* ZnPdTi4 (No. 123): r²SCAN volume 16.0 Å^3/atom
* IrRhNiV (No. 47): r²SCAN volume 12.8 Å^3/atom
* NiYF5 (No. 15): r2SCAN+U volume 14.3 Å^3/atom
* Zn5VTi4 (No. 47): r²SCAN volume 15.0 Å^3/atom
* NpNa2Cs2Se4 (No. 12): r2SCAN+rVV10 volume 31.7 Å^3/atom
* IrMnHf2 (No. 225): r²SCAN volume 16.5 Å^3/atom
* AuSiAs (No. 160): r²SCAN volume 22.6 Å^3/atom
* NH4Fe3(SO4)2(OH)6 (C2): r2SCAN+U+rVV10 volume 8.9 Å^3/atom
* SnGaAu (No. 216): r²SCAN volume 22.1 Å^3/atom
* TiInCoTe3 (No. 11): r2SCAN+rVV10 volume 26.1 Å^3/atom
* PdAgTe3 (No. 2): r2SCAN+rVV10 volume 25.9 Å^3/atom
* Al9Sr5 (No. 166): r²SCAN volume 25.2 Å^3/atom [measured: volume 25.47 Å³/atom (diffraction)]